InMg6LiO8 in P4/mmm by DFT-PBE -> formation energy -2.43 eV/atom
ScLiN2F2 in P21/c by DFT-PBE -> volume 12.1 Å³/atom
Ir3Ag3Sb2 in P4mm by DFT (r2SCAN) -> density of states within about 0.2 eV of the Fermi level 0.430 states/eV per atom
cubic perovskite NbKO3, (001) in-plane biaxial strain of +2.25% by DFT-PBEsol -> lowest optical phonon at the zone centre (negative if imaginary) -300.2 cm⁻¹, mean electronic relative permittivity 6.697, long-wavelength refractive index (mean over directions) 2.588, birefringence (extraordinary less ordinary index) -0.033; vs experiment: unstrained NbKO3 (Amm2): refractive index = 2.33 (at 633 nm); unstrained NbKO3 (Pm-3m): electronic permittivity = 4.69; unstrained NbKO3 (orthorhombic, Amm2): size of the birefringence = 0.1789 (single crystal, at 532 nm)
TaS2, sheet by DFT (r2SCAN) -> density of states within about 0.2 eV of the Fermi level 0.515 states/eV per atom, mean in-plane Young's modulus of the sheet 93.47 N/m
MnTe in Cmcm, -1.2% uniaxial strain along [010] by DFT-PBEsol -> density of states within about 0.4 eV of the Fermi level 0.715 states/eV per atom, largest spin moment on one atom 3.415 μB, energy relative to the unstrained cell 0.765 meV/atom, uniaxial stress, positive in tension -0.795 GPa; vs experiment: MnTe (P63/mmc): ordered moment = 4.62 μB (for Mn, at 2 K, by neutron diffraction, on a single crystal)
Ge3Sn3N8 in R-3m, -2% biaxial strain in the (11-20) plane by rSCAN -> hole mass (harmonic mean over directions) 0.696 m_e
HfZrTa2O8 in Pm, -4.5% uniaxial strain along [100], other dimensions held by DFT (r2SCAN) -> density of states within about 0.4 eV of the Fermi level 0.353 states/eV per atom, energy relative to the unstrained cell 27.09 meV/atom, uniaxial stress, positive in tension -17.72 GPa
rock-salt CdTe by DFT-PBEsol -> bulk modulus 56 GPa; vs experiment: bulk modulus = 68.7 GPa (6-coordinate, high-pressure phase)
Bi4Sb2Te9 in C2/m, uniaxial strain ε = -1.5% along [010] by PBE+D3(BJ) -> longest distance from Te to its first shell of neighbours 3.235 Å, mean transverse strain 0.494 %
hexagonal Laves phase TaFe2 by DFT-PBE -> net magnetic moment 0.70 μB/atom
Ag2NaSbS4 in I-42m by DFT-PBE -> formation energy -0.34 eV/atom
ZrC in P63mc, (0001) in-plane biaxial strain of -3% by DFT-PBEsol -> hole mass (harmonic mean over directions) 0.960 m_e, energy relative to the unstrained cell 15.02 meV/atom, mean in-plane stress, positive in tension -5.301 GPa
Ti3BaO6 in P4/mmm by DFT (LDA) (remark: doubtful: it includes the strain energy of another functional's geometry) -> formation energy -3.02 eV/atom
Ag3LiCl4 in C2/m, (001) in-plane biaxial strain of +1.5% by DFT-PBE -> mean electron effective mass 0.31 m_e
In5Ag4Au3 in Cm, (010) in-plane biaxial strain of -2.25% by DFT-PBEsol -> volume 19.2 Å³/atom
Sn2CaSrO6 in Imm2 by DFT (LDA) -> mean electron effective mass 0.38 m_e
Zr2SrBaO6 in Amm2, (100) in-plane biaxial strain of +3% by DFT-PBEsol -> hole mass (harmonic mean over directions) 1.424 m_e, energy relative to the unstrained cell 22.55 meV/atom, mean in-plane stress, positive in tension 7.684 GPa
MoWN2 in P-3m1 by DFT-PBEsol -> density of states within about 0.2 eV of the Fermi level 0.434 states/eV per atom, mean Fermi velocity 7.413 10⁵ m/s
NiPt4Mo2Si5 in Pm by DFT-PBEsol -> computed band gap 0.00 eV
cuprite Cu2O, (001) in-plane biaxial strain of +1.2% by rigid-ion Morse (force field) -> volume 12.9 Å³/atom; vs experiment: unstrained Cu2O (Pn-3m): volume = 12.96 Å³/atom (diffraction)
Cr3Si4As2 in C222 by DFT (LDA) (remark: doubtful: it includes the strain energy of another functional's geometry) -> formation energy -0.08 eV/atom
Ni3IrSi4 in Pmc21 by DFT-PBE -> formation energy -0.55 eV/atom
Li7SbO6 in R3, shear strain of +2.4% between the [1-100] and [11-20] directions by HSE06@PBE -> computed band gap 5.50 eV
Zr3Y in Pm-3m by DFT (r2SCAN) -> mean Fermi velocity 3.475 10⁵ m/s
SnSiC2 in P3m1 by DFT (r2SCAN) -> density of states within about 0.4 eV of the Fermi level 0.151 states/eV per atom
Pt2GeSi in P21/m by DFT-PBE -> volume 16.2 Å³/atom
lithiophilite (MnLiPO4), uniaxial strain ∥ [001]: +3%, transverse dimensions constant by PET-OMat-S (machine-learned potential) (remark: not the ground state) -> energy relative to the unstrained cell 4.686 meV/atom, uniaxial stress, positive in tension 4.369 GPa
CaMnF4 in I4/mcm, -1.2% biaxial strain in the (001) plane by SevenNet-l3i5 (machine-learned potential) -> energy relative to the unstrained cell 1.722 meV/atom, mean in-plane stress, positive in tension -1.766 GPa
Ge3Si in C2/m, (100) in-plane biaxial strain of -0.8% by DFT-PBEsol -> energy relative to the unstrained cell 1.670 meV/atom, mean in-plane stress, positive in tension -1.488 GPa
PbSnO3 in R32 by HSE06@PBE -> computed smallest direct gap 2.548 eV; vs experiment: PbSnO3 (Fd-3m): band gap = 2.8 eV (powder, UV-vis diffuse reflectance)
CdInAlO4 in R3m by DFT (LDA) -> computed smallest direct gap 1.117 eV